DFT results

formula, symmetry, case, method, remark, result, expt.
intermetallic Li2AgBi, "F-43m, no. 216", -, r2SCAN+D4, -, density of states N(E) averaged over approximately EF ± 0.2 eV 0.020 states/eV per atom, -
Au2SiP2, "Cmcm, no. 63", -, PBE, doubtful, density of states N(E) averaged over approximately EF ± 0.2 eV 0.307 states/eV per atom, -
copper thallium selenide Cu2TlSe2, "I4/mmm, no. 139", +1.5% uniaxial strain along [100], PBEsol, -, density of states N(E) averaged over approximately EF ± 0.2 eV 0.468 states/eV per atom; strain energy per atom 0.709 meV/atom; uniaxial stress (tension positive) 0.837 GPa, -
GaAlNAs, "P3m1, no. 156", on the lattice of GaAlNP, r2SCAN, doubtful, density of states N(E) averaged over approximately EF ± 0.2 eV 0.106 states/eV per atom, -
LiBe2PbGe, P4/nmm, -, r2SCAN, doubtful, density of states N(E) averaged over approximately EF ± 0.2 eV 0.170 states/eV per atom, -
rock salt InSe, "Fm-3m, no. 225", at 1 GPa, revTPSS, -, density of states N(E) averaged over approximately EF ± 0.2 eV 0.487 states/eV per atom, -
intermetallic NiAl2, "Immm, no. 71", -, LDA, -, density of states N(E) averaged over approximately EF ± 0.2 eV 0.259 states/eV per atom; avg. Fermi velocity vF 7.799 10⁵ m/s, -
1T-TiSe2, P-3m1, -2% biaxial strain in the (0001) plane, LDA, "doubtful: the average over energy may be far from the value at the Fermi level itself, and can even change the other way", density of states N(E) averaged over approximately EF ± 0.2 eV 0.344 states/eV per atom, -
CoAg, P3m1, spins ferromagnetic, rSCAN, -, density of states N(E) averaged over approximately EF ± 0.2 eV 0.530 states/eV per atom; avg. Fermi velocity vF 5.275 10⁵ m/s; spin polarization around the Fermi energy -49.26 %; maximum spin magnetic moment on a single atom 1.935 μB, -
GeHfCSn, "R3m, no. 160", at 3 GPa, r2SCAN, -, density of states N(E) averaged over approximately EF ± 0.2 eV 0.358 states/eV per atom; avg. Fermi velocity vF 7.748 10⁵ m/s, -
intermetallic LaFeNi4, "P-6m2, no. 187", +0.75% biaxial strain in the (0001) plane, PBEsol, -, density of states N(E) averaged over approximately EF ± 0.2 eV 1.008 states/eV per atom; spin polarization around the Fermi energy -54.89 %; maximum spin magnetic moment on a single atom 2.537 μB; strain energy per atom 0.835 meV/atom; direction-averaged in-plane stress σip (positive for tension) 1.638 GPa, "unstrained LaFeNi4 (alloy, P6/mmm): ordered moment = 2.11 μB (for Fe, 20 K, neutron powder diffraction)"
tantalum niobium germanide TaNbGe, "P3m1, no. 156", -, SCAN, -, density of states N(E) averaged over approximately EF ± 0.2 eV 0.462 states/eV per atom; avg. Fermi velocity vF 5.266 10⁵ m/s, -
titanium bismuth aluminum oxide Ti2BiAlO6, "P4/mmm, no. 123", at 7.5 GPa, PBEsol, -, density of states N(E) averaged over approximately EF ± 0.2 eV 0.126 states/eV per atom, -
Cr6Cu2CN, "Fm-3m, no. 225", +3.6% biaxial strain in the (111) plane, PBEsol, -, density of states N(E) averaged over approximately EF ± 0.2 eV 1.325 states/eV per atom; strain energy per atom 25.95 meV/atom; direction-averaged in-plane stress σip (positive for tension) 10.73 GPa, -
Co, Fm-3m, -, PBEsol, -, density of states N(E) averaged over approximately EF ± 0.2 eV 1.144 states/eV per atom; avg. Fermi velocity vF 3.728 10⁵ m/s; spin polarization around the Fermi energy -73.68 %; Voigt–Reuss–Hill shear modulus 117.5 GPa; E_VRH 304.2 GPa; elastic constant C11 339.6 GPa, "Young's modulus = 199.7 GPa (β (fcc), 298 K), C11 = 225 GPa (298 K); Co (ε, hexagonal, P63/mmc): shear modulus = 76 GPa"
intermetallic TaNi3Cu3Ga, "Pmmm, no. 47", at 8 GPa, revTPSS, -, density of states N(E) averaged over approximately EF ± 0.2 eV 0.905 states/eV per atom, -
niobium nitride NbN, "Fm-3m, no. 225", -, revPBE, -, density of states N(E) averaged over approximately EF ± 0.2 eV 0.477 states/eV per atom; avg. Fermi velocity vF 8.534 10⁵ m/s, -
CaMn5Ir2, Amm2, -, LAK, -, density of states N(E) averaged over approximately EF ± 0.2 eV 0.562 states/eV per atom; spin polarization around the Fermi energy -41.08 %; maximum spin magnetic moment on a single atom 3.980 μB, -
ruthenium silicide RuSi2, "Fm-3m, no. 225", on the lattice of CoSi2, AM05+SOC, -, density of states N(E) averaged over approximately EF ± 0.2 eV 0.577 states/eV per atom; avg. Fermi velocity vF 6.543 10⁵ m/s, -
intermetallic Fe4Co3Ni, "Cmmm, no. 65", -1% biaxial strain in the (001) plane, PBEsol, -, density of states N(E) averaged over approximately EF ± 0.2 eV 1.017 states/eV per atom; spin polarization around the Fermi energy -71.01 %; maximum spin magnetic moment on a single atom 2.661 μB, -
CdSiSeTe2, "R3m, no. 160", -1.2% biaxial strain in the (0001) plane, LDA, "doubtful: the k-mesh, or the interpolation on it, may be too coarse", density of states N(E) averaged over approximately EF ± 0.2 eV 0.373 states/eV per atom, -
Cd2LaTaN4, I-4m2, -, PBE, -, density of states N(E) averaged over approximately EF ± 0.2 eV 0.060 states/eV per atom, -
Ga4N3Bi, P-4m2, -, PBE, -, density of states N(E) averaged over approximately EF ± 0.2 eV 0.269 states/eV per atom, -
Ti5C2N3, "R-3m, no. 166", -3% biaxial strain in the (0001) plane, PBE, -, density of states N(E) averaged over approximately EF ± 0.2 eV 0.312 states/eV per atom, -